Calculated properties

PdSe (space group P63/mmc) by DFT (PBEsol) → volume per atom 18 Å³/atom; vs experiment: PdSe (P42/mbc): volume = 19.50 Å³/atom (153 K, diffraction)
rock-salt BaSe by HSE06@PBE → computed E_gap 2.7 eV; vs experiment: band gap = 3.7 eV
HfNb2CN2 (space group P-3m1), Na substituting for Hf, 1 in 4 by DFT (PBE) (remark: doubtful: it includes the strain energy of another functional's geometry) → substitution energy E_sub 1.5 eV
MoHfSi (space group Pnma, #62) by DFT (PBEsol) → DOS within ~0.4 eV of EF 0.437 states/eV per atom
ZnMg3S4 (space group Pm-3m, #221), neutral native Zn interstitial, 32-atom supercell by DFT (PBE) → computed electronic gap between occupied and empty levels 0.093 eV
r-BN (space group R3m), sheet, 2 layers by non-SCC DFTB+LJ (tight binding) → computed E_gap 3.9 eV; vs experiment: BN (R3m): optical gap = 6.15 eV (film, 1 layer, 4 K, deep-UV reflectance contrast)
MoW2 (010) (space group Fmmm, #69), 4.5 Å thick film by DFT (LDA) → work function Φ 4.6 eV
Ta4C5 (001) (space group I4/m, #87), 8.8 Å thick film by optB86b-vdW → DOS within ~0.2 eV of EF 0.409 states/eV per atom